With r²SCAN, we obtain for K1 Ni2 Se2 (I4/mmm) a lattice parameter a of 3.914 Å, a cell parameter along the c axis of 13.02 Å, a ρ of 5.236 g/cm3, an average nearest-neighbor distance of 2.562 Å and a minimum nearest-neighbour distance of 2.358 Å. When it is measured, a = 3.893, c = 13.316 Å (ThCr2Si2-type tetragonal, 15 K, neutron powder diffraction).
Calculations on vanadium substituting for zirconium (site 2 of 4) in Pd3 Pt1 Si4 Zr4 (Pm) (site fraction 1/8) with r²SCAN yield a total spin moment per cell of 0.978 μ_B and a highest spin magnetic moment among all atomic sites of 1.585 μ_B.
Calculations on Ga1 In1 S1 Se1 (R3m) with optB86b-vdW (remark: doubtful: it includes the strain energy of another functional's geometry) yield a heat of formation of -0.58 eV atom⁻¹.
With GGA-PBE, we obtain for zinc blende CdTe(110) surface (F-43m) (film thickness 14.0 Å) an average nearest-neighbor distance of 2.825 Å, a slab thickness d between the centres of the outermost atoms of 12.13 Å and a minimum nearest-neighbour distance of 2.805 Å.
With vdW-DF-C09, we obtain for the (11-20) surface of LiCdO2 (R-3m) (8.0 Å film) a calculated E$_g$ of 0.00 eV.
Calculations on Al1 N2 Sc1(010) surface (C2/m) (film thickness 7.6 Å) with MACE-MPA-0+D3(BJ) (machine-learned potential) yield a γ$_{surf}$ of 3.05 J/m².
Calculations on ε-FeSi-type NiSi(001) surface (film thickness 8.9 Å) with vdW-DF-C09 yield a calculated E$_g$ of 0.00 eV. As measured, bulk NiSi (Pnma) has a band gap of 0 eV (metallic, no gap).
With GGA-PBE, we obtain for B4 Co1(010) surface (Pnnm) (film thickness 10.6 Å) (remark: doubtful: it includes the strain energy of another functional's geometry) a γ$_{surf}$ of 3.32 J/m².
With MACE-MPA-0 (machine-learned potential), we obtain for the (010) surface of SbPO4 (P21/m) (10.9 Å film) (remark: doubtful) a γ$_{surf}$ of 0.15 J/m².
With HSEsol, we obtain for a Sb$_{Si}$ center in Lu1 O7 Sc1 Si2 (C2) (site fraction 1/8) a calculated HOMO-LUMO gap of 1.490 eV, a total spin moment per cell of 1 μ_B and a highest spin magnetic moment among all atomic sites of 0.227 μ_B.
Calculations on SiGe3O8 (P3m1) with DFT-LDA yield a heat of formation of -2.06 eV atom⁻¹.
Calculations on Ge2 Si2 Ti3 V1 (Pmmm) (at a (001) biaxial strain of -1.6%, indices referred to the ordered structure's axes) with GGA-PBE yield a density of states N(E) averaged over approximately E$_F$ ± 0.4 eV of 0.684 states/eV per atom.
With GGA-PBEsol, we obtain for L12 Ni$_3$Pt (remark: doubtful) a Fermi velocity averaged over the Fermi surface of 2.361 10⁵ m/s.
Calculations on marcasite FeTe$_2$ with PET-OMat-S (machine-learned potential) yield an atomic volume of 21.3 Å³/atom. In the lab, FeTe2 (Pnnm) shows a volume of 21.44 Å³/atom (diffraction).
Calculations on the (110) surface of Ta2VC3 (I4/mmm) (4.4 Å film) with GGA-PBE yield a density of states N(E) averaged over approximately E$_F$ ± 0.2 eV of 0.461 states/eV per atom.
Calculations on C1 Ge3 Si4 (Amm2) with DFT-LDA yield a density of states N(E) averaged over approximately E$_F$ ± 0.4 eV of 0.130 states/eV per atom.
With r2SCAN+SOC, we obtain for a Cl$_{S}$ center (next to 1 Nb, 1 Ta and 1 W) in a sheet of Nb1 S8 Ta1 W2 (site fraction 1/24) (remark: doubtful) a work function Φ of 5.84 eV.
Calculations on the (100) surface of GeSiO4 (P-421m) (4.3 Å film) with GGA-PBEsol yield an ionisation energy of 8.67 eV.
Calculations on a Va$_{O}^{0}$ center (next to 1 Hf and 2 Zr) in Hf1 O4 Zr1 (I-4m2) (supercell size: 30 atoms, reference: pure elements) with GGA-PBEsol yield a formation energy of 6.59 eV.
Calculations on a sheet of AlB3N4 with GGA-PBE (remark: doubtful: the cell and its end members may not have kept one structure) yield an E$_{mix}$ (reference: BN and AlN sheets of the same type) of 261.2 meV/atom.
With GGA-PBEsol, we obtain for Gd1 Ge2 Y1(010) surface (Amm2) (film thickness 4.3 Å) a magnetization M of 1.99 μB per atom.
With r2SCAN+rVV10, we obtain for Hf1 Se8 Sn2 Zr1 (C2) (remark: doubtful) an orientationally averaged effective hole mass (harmonic average) of 0.674 m0.
With GGA-PBEsol, we obtain for an In$_{i}^{0}$ center in Ga1 In5 P6 (P3m1) (supercell size: 36 atoms, reference: pure elements) a formation energy of 2.58 eV.
Calculations on an Ag$_{As}^{0}$ center in Ag2 As2 Ba1 (I4/mmm) (calculated in a cell of 25 atoms) with GGA-PBE yield an avg. 1NN radial relaxation around the defect (+ outward, − inward) of -0.020 Å and a max. displacement of host atoms of 0.095 Å.
Calculations on a Cu$_{Ni}$ center in Co1 Ni1 Si4 (R-3m) (site fraction 1/4) with SevenNet-l3i5 (machine-learned potential) yield a ΔE$_{sub}$ of 1.90 eV.
With HSE06@PBE, we obtain for Ge1 O4 Sn1(010) surface (Cmmm) (film thickness 6.6 Å) a CBM depth below vacuum of 6.19 eV.
Calculations on Al4 Ni3(001) surface (C2/m) (film thickness 9.1 Å) with BLYP yield a work function Φ of 3.77 eV.
With MS2, we obtain for a sheet of Hf3TaS3Se5 (Pm) (2 layers) a density of states N(E) averaged over approximately E$_F$ ± 0.2 eV of 0.282 states/eV per atom.
Calculations on a 2D sheet of As1 I6 Sb1 (R3) (thickness 1 layer) with r2SCAN+D3(BJ) yield a CBM depth below vacuum of 3.94 eV.
With GGA-PBE, we obtain for Cd8 Se7 Te1 (P1) a lattice parameter a of 4.429 Å, a lattice constant b of 7.656 Å and a cell parameter along the c axis of 15.10 Å.
Calculations on a 2D sheet of S3 Sb2 (C2/m) (number of layers: 3) with PBE+D3(BJ) yield an average nearest-neighbor distance of 2.511 Å, a height difference Δz between the highest and lowest atoms of 24.56 Å and an average interlayer distance d of 8.978 Å.
With GGA-PBEsol, we obtain for a neutral Cu interstitial in HfZr2TiO8 (I-4) (24-atom cell) a max. displacement of host atoms of 0.228 Å.